{"compound": "Nb2Se3Te", "space_group": "P3m1", "system": "neutral Te-on-Se antisite (site 2 of 3), under +1% of biaxial strain in the (0001) plane, 24-atom cell", "method": "PBE+D3(BJ)", "density of states within about 0.4 eV of the Fermi level [states/eV per atom]": 0.676}
{"compound": "Ge3O8Si", "space_group": "Cmmm", "system": "arsenic dopant on an oxygen site (As(O)) (site 3 of 3), 1 out of 16", "method": "SCAN", "net spin moment of the cell [μB]": 1, "largest spin moment on one atom [μB]": 0.329}
{"compound": "Al3CdGaO8Zn", "space_group": "P-1", "method": "GGA-PBE", "mean distance from Al to its 4 nearest neighbours [Å]": 1.875}
{"compound": "O8SiSn3", "space_group": "Cmmm", "system": "fluorine dopant on an oxygen site (F(O)) (next to 1 Si and 2 Sn), 1 out of 16", "method": "mBJ", "calculated widest gap near the Fermi level [eV]": 1.932, "calculated gap between filled and empty levels [eV]": 0.000}
{"compound": "Sn2HfGeN4", "space_group": "Cm", "system": "Sb substituting for Sn (site 1 of 2), 25% Sb", "method": "GGA-PBEsol", "lattice constant a [Å]": 9.368, "lattice constant b [Å]": 5.792, "lattice constant c [Å]": 5.252, "mean distance from the doped site to its 3 nearest neighbours [Å]": 2.178, "change in volume per atom [%]": -1.147}
{"compound": "CsHg2", "space_group": "Fd-3m", "system": "potassium dopant on a cesium site (K(Cs)), 1 out of 8", "method": "r²SCAN", "remark": "doubtful", "density of states within about 0.4 eV of the Fermi level [states/eV per atom]": 0.684}
{"compound": "Ag2AlCu2", "space_group": "I4mm", "system": "(110) slab, 6.3 Å thick", "method": "r²SCAN", "work function [eV]": 4.58}
{"compound": "AlCu2O4Sc", "space_group": "P-3m1", "system": "(11-20) slab, 4.5 Å thick", "method": "DFT-LDA", "ionization energy [eV]": 4.52}
{"compound": "BaLaO6RuSr", "space_group": "R3", "method": "r²SCAN", "remark": "doubtful: it includes the strain energy of another functional's geometry", "energy of mixing from Ba2LaRuO6 and Sr2LaRuO6 in the R-3 structure [meV/atom]": 9.004}
{"compound": "Al2InP3", "system": "film with its surfaces parallel to the (010) planes, approximately 12 Å thick, {110} in cubic notation", "method": "HSE06@PBE", "ionization energy [eV]": 5.97}
{"compound": "HfN2Zr", "space_group": "P-6m2", "method": "GGA-PBEsol", "remark": "doubtful", "mean Fermi velocity [10⁵ m/s]": 4.772}
{"compound": "Sn2Zr", "space_group": "Fddd", "system": "(010) slab, 12.1 Å thick", "method": "r²SCAN", "work function [eV]": 4.47}
{"compound": "Sn2GeSi", "space_group": "P3m1", "method": "r²SCAN", "lattice constant a [Å]": 4.276, "lattice constant c [Å]": 14.15}
{"compound": "Ag2AlInO16W4", "space_group": "P2", "method": "HSE03", "remark": "doubtful: it includes the strain energy of another functional's geometry", "energy of mixing from AgInW2O8 and AgAlW2O8 in the P2/c structure [meV/atom]": 13.20}
{"compound": "AgCuLa", "space_group": "P-6m2", "system": "(11-20) slab, 9.2 Å thick", "method": "GGA-PBE", "mean distance to the nearest neighbour [Å]": 2.797, "distance between the film's outermost nuclei [Å]": 7.060, "shortest distance between two atoms [Å]": 2.618}
{"compound": "AsPTa2", "space_group": "Imm2", "system": "(010) slab, 6.8 Å thick", "method": "GGA-PBEsol", "remark": "doubtful: it includes the strain energy of another functional's geometry", "surface energy [J/m2]": 2.71}
{"compound": "Rb2Ca2AsSb", "space_group": "P4mm", "system": "Eu substituting for Rb (next to 4 As, 4 Ca, 4 Rb and 2 Sb), under +1.5% of biaxial strain in the (001) plane, 1 in 8", "method": "GGA-PBEsol", "net spin moment of the cell [μB]": 7.927, "largest spin moment on one atom [μB]": 6.764}
{"compound": "SnGe2SeTe2", "space_group": "P3m1", "method": "MACE-MPA-0 (machine-learned potential)", "remark": "without LO-TO splitting", "highest zone-center phonon frequency [cm-1]": 183}
{"compound": "FeO6PbRuSr", "space_group": "F-43m", "method": "GGA-PBE", "remark": "doubtful", "density of states within about 0.4 eV of the Fermi level [states/eV per atom]": 0.446}
{"compound": "O7ScSi2Y", "space_group": "C2", "system": "neutral oxygen vacancy (V(O)) (site 2 of 4), supercell size: 33 atoms, reference: pure elements", "method": "MACE-MPA-0+D3(BJ) (machine-learned potential)", "formation energy [eV]": 6.51}
{"compound": "HfS2SeTaTe", "system": "free-standing 2D crystal", "method": "GGA-PBE", "work function [eV]": 4.77}
{"compound": "wurtzite AlAs", "system": "(11-20) slab, 12.0 Å thick", "experiment": "AlAs (F-43m): ionisation energy 6 eV", "method": "PW91", "ionization energy [eV]": 5.45}
{"compound": "TiNbGe2", "space_group": "Cmmm", "system": "(010) surface, 4.7 Å film", "method": "r²SCAN", "remark": "doubtful: it includes the strain energy of another functional's geometry", "surface energy [J/m2]": 0.95}
{"compound": "Sb2Se3", "system": "iodine dopant on a selenium site (I(Se)) (site 1 of 3) in a sheet, 16.7% I substitution", "method": "r²SCAN", "remark": "doubtful", "electron affinity [eV]": 4.30}
{"compound": "Sb2SnZn", "space_group": "P-4m2", "system": "(001) slab, 18.8 Å thick", "method": "GGA-PBEsol", "work function [eV]": 4.58}
{"compound": "IrRu", "space_group": "P-6m2", "system": "neutral iridium vacancy (V(Ir)), simulation box of 36 atoms", "method": "DFT-LDA", "mean outward shift of the defect site's first shell of neighbours [Å]": -0.039, "largest shift of a host atom [Å]": 0.053}
{"compound": "B6Ca", "space_group": "Pm-3m", "system": "(110) slab, 14.6 Å thick", "method": "LAK", "remark": "doubtful: it includes the strain energy of another functional's geometry", "surface energy [J/m2]": 3.18}
{"compound": "Ag", "space_group": "Fm-3m", "system": "(001) surface, 16.0 Å film", "experiment": "bulk Ag (Fm-3m): band gap 0 eV (a metal, no gap)", "method": "SCC-DFTB (tight binding)", "calculated band gap [eV]": 0.00}
{"compound": "MgInGaO4", "space_group": "Imma", "method": "HSE06@PBE", "calculated band gap [eV]": 3.56}
{"compound": "Al4As5Ga", "space_group": "Imm2", "method": "DFT-LDA", "lattice constant a [Å]": 3.992, "lattice constant b [Å]": 19.94, "lattice constant c [Å]": 5.634}
{"compound": "Cd3SSeTe", "space_group": "Cm", "method": "SevenNet-l3i5 (machine-learned potential)", "volume [Å³/atom]": 30.6}
{"compound": "S2SeTi3", "space_group": "Cm", "method": "RPBE", "remark": "doubtful: it includes the strain energy of another functional's geometry", "formation energy [eV/atom]": -1.23}